First-principles data

According to PET-MAD-S 1.6 (machine-learned potential), Mg3Ga2O6 (magnesium gallium oxide) (R3m, No. 160) has a wavenumber of the lowest-lying optical phonon at the Brillouin zone centre (negative if imaginary) of 64.49 cm^-1, an average lattice thermal conductivity at room temperature of 6.274 W/m·K, a lattice thermal conductivity perpendicular to the c axis at room temperature of 6.780 W/m·K, a c-axis lattice thermal conductivity at room temperature of 5.260 W/m·K and an average lattice thermal conductivity of the isotopically pure crystal at room temperature of 6.354 W/m·K.

According to PBEsol, IrPb2 intermetallic (Fm-3m, No. 225) has a calculated electronic band gap of 0.00 eV.

At the PBEsol level, Fe7CoN2 (iron cobalt nitride) (I4/mmm, No. 139) (remark: doubtful: two programs disagree under PBEsol) shows a total magnetic moment per atom of 1.48 μ_B/atom.

According to HSE06, AgSbSn (I4mm, No. 107) (remark: doubtful: it relaxed to a cell whose proportions differ from the given one's by over 8%) has a formation enthalpy of 0.14 eV atom⁻¹.

Experimentally, unstrained TaNO (P21/c) has a highest zone-centre phonon of 835 cm⁻¹ (powder, Raman at ambient conditions). According to r2SCAN, TaNO (C2/m) (-1.2% biaxial strain in the (100) plane) (remark: without LO-TO splitting) has a highest-frequency Γ mode without LO–TO splitting of 971 cm^-1.

According to MACE-MPA-0 (machine-learned potential), AgAsCu2Se4 (I-42m, No. 121) has a Voigt–Reuss–Hill shear modulus of 14.13 GPa, an aggregate Young's modulus Y (VRH) of 38.77 GPa, a C11 of 65.98 GPa, a C12 of 47.92 GPa, a C13 of 42.99 GPa and a C33 of 57.66 GPa.

According to r2SCAN+D3(BJ), MgAu5As (magnesium gold arsenide) (P4/mmm, No. 123) (remark: doubtful) has a D(E) averaged from about 0.2 eV below to about 0.2 eV above EF of 0.290 states/eV per atom.

At the PBEsol+SOC level, ScAg5Si (scandium silver silicide) (P4/mmm, No. 123) shows a D(E) averaged from about 0.2 eV below to about 0.2 eV above EF of 0.512 states/eV per atom.

At the LDA level, CaMgBiH (calcium magnesium bismuth hydride) (P4/nmm, No. 129) (remark: doubtful: it includes the strain energy of another functional's geometry) shows a formation enthalpy of -0.62 eV atom⁻¹.

At the PET-MAD-S 1.6 (machine-learned potential) level, LaCuGa2Al4 intermetallic (P4/mmm, No. 123) shows a formation enthalpy of -0.44 eV atom⁻¹.

At the r2SCAN level, GaIn3PSb3 (R3m, No. 160) shows a mean atomic volume of 31.2 Å³ per atom.

At the SevenNet-l3i5 (machine-learned potential) level, Sn3InO (tin indium oxide) (Pm-3m, No. 221) ((001) in-plane biaxial strain of -2%) shows a mean atomic volume of 23.0 Å³ per atom.

At the r2SCAN level, Cd3Hg3S2Se4 (P3m1, No. 156) (remark: doubtful) shows a c-axis lattice thermal conductivity at room temperature of 0.431 W/m·K.

Experiment gives unstrained MnPt3 (Cu3Au type, Pm-3m) an ordered moment of 3.64 μB (for Mn, ordered state). According to OFR2, MnPt3 (Pm-3m) (on the lattice of MnFe3) has a D(E) averaged from about 0.2 eV below to about 0.2 eV above EF of 0.707 states/eV per atom, a mean Fermi velocity ⟨vF⟩ of 4.412 10⁵ m/s, an electron spin polarization in an energy window around EF of 40.77 % and a largest single-site spin moment (m_max) of 3.511 Bohr magnetons.

According to LDA, LaNiBi intermetallic (P63/mmc, No. 194) (in the unit cell of LaNiSb) has a D(E) averaged from about 0.2 eV below to about 0.2 eV above EF of 0.534 states/eV per atom and a largest single-site spin moment (m_max) of 0.000 Bohr magnetons.

At the PBEsol level, Al4As7In4N (R3m, No. 160) (remark: without LO-TO splitting) shows a highest-frequency Γ mode without LO–TO splitting of 686 cm^-1.

At the PBEsol level, Ca2As (calcium arsenide) (I4/mmm, No. 139) shows a D(E) averaged from about 0.4 eV below to about 0.4 eV above EF of 0.309 states/eV per atom and a maximum zone-centre vibrational frequency of the computational cell of 266.9 cm^-1.

At the HISS level, Ba2Cu2HfSe3S2 (C2/m) shows a hole effective mass (harmonic mean over directions) of 0.502 m₀ and an excess enthalpy over a mechanical mixture of C2/m Ba2Cu2HfS5 and C2/m Ba2Cu2HfSe5 of 4.714 meV atom⁻¹.

According to WC, CsRb3Te2 (P-4m2) (remark: without LO-TO splitting) has a highest-frequency Γ mode without LO–TO splitting of 85 cm^-1.

According to rVV10, TlGaSSe (C2/m) (+3% uniaxial strain along [100]) (remark: without LO-TO splitting) has a highest-frequency Γ mode without LO–TO splitting of 268 cm^-1.

At the PBEsol level, Na2LiTaS4 (sodium lithium tantalum sulfide) (P-42m, No. 111) shows a mean atomic volume of 35.6 Å³ per atom.

According to r2SCAN-L, PtIr2Cu3 intermetallic (P-6m2, No. 187) has a mean atomic volume of 13.7 Å³ per atom.

At the r2SCAN level, ScTaP2 (scandium tantalum phosphide) (I41/amd, No. 141) shows a formation enthalpy of -1.13 eV atom⁻¹.

At the r2SCAN level, Al3As2GaN2 (Cmm2, No. 35) shows a formation enthalpy of -0.60 eV atom⁻¹.